1. Al4Ga2PAs5 [P3m1]: HSE06@PBE computed smallest direct gap 1.804 eV
2. alarsite (AlAsO4), biaxial ε∥ = +4.5%, (0001) plane: DFT-PBE computed smallest direct gap 3.849 eV
3. NbLiO3 [C2/m]: HSE06@PBE computed smallest direct gap 5.731 eV; vs measured: NbLiO3 (R3c): smallest direct gap = 3.8 eV (single crystal, optical absorption)
4. Al3Ga2BN6 [P3m1]: optB88-vdW computed smallest direct gap 2.886 eV
5. Ga8P7As [R3], +1% biaxial strain in the (0001) plane: PBE+D3(BJ) (remark: doubtful: the gap is so narrow that the bands may be crossed or inverted) computed smallest direct gap 0.140 eV
6. Ge5SiN8 [F-43m], biaxial ε∥ = -3%, (001) plane: DFT-PBEsol computed smallest direct gap 1.575 eV
7. CdP4 [P2_1/c], +2.25% [001] uniaxial strain: DFT-HSE06 computed smallest direct gap 1.234 eV; vs measured: unstrained CdP4 (monoclinic, P21/c): band gap = 1.15 eV (polycrystal, thermal gap from electrical measurements, resistivity and Hall constant)
8. MgSrS2 [P4/mmm], using the SrMgSe2 cell parameters: AM05 computed smallest direct gap 1.206 eV
9. YLa3O6 [Pm]: DFT-r2SCAN computed smallest direct gap 4.410 eV
10. SnLi2TeO6 [R3]: DFT-HSE06 computed smallest direct gap 3.732 eV; vs measured: SnLi2TeO6 (Pnn2): band gap = 4.0 eV
11. KAgBr2 [P-3m1], -1.5% biaxial strain in the (0001) plane: DFT-r2SCAN computed smallest direct gap 2.962 eV
12. AlGaBAs3 [P3m1]: PBEsol0 computed smallest direct gap 1.317 eV
13. Sb2SeTe2, isolated sheet: DFT (LDA) computed smallest direct gap 0.821 eV
14. AlInPAs [Pmm2], biaxial ε∥ = -1.2%, (001) plane: GW (G0W0 from PBE) computed smallest direct gap 1.534 eV
15. SnZnO2 [Pmm2], at 6 GPa: PBE0@PBE computed smallest direct gap 2.285 eV
16. PbSnCaCl6 [P312], biaxial ε∥ = -1.2%, (0001) plane: DFT-PBEsol computed smallest direct gap 2.854 eV